When PbTe (Fm-3m) is measured, the volume is 33.61 Å³/atom (298 K, diffraction). At the DFT-LDA level, rocksalt PbTe shows an atomic volume of 32.2 A^3/atom.
At the HSE06 hybrid DFT level, LaGaSe2 [Cm] (remark: doubtful: it includes the strain energy of another functional's geometry) shows a formation enthalpy of -1.57 eV atom⁻¹.
At the r2SCAN-L level, orthorhombic PtFe2Ni5 [Cmmm] (remark: doubtful: it includes the strain energy of another functional's geometry) shows a formation enthalpy of -0.08 eV atom⁻¹.
According to DFT (PBEsol), monoclinic Cd2HgS2Te [Cm] (under 2 GPa pressure) (remark: doubtful: the gap is so narrow that the bands may be crossed or inverted) has a calculated E_gap of 0.12 eV.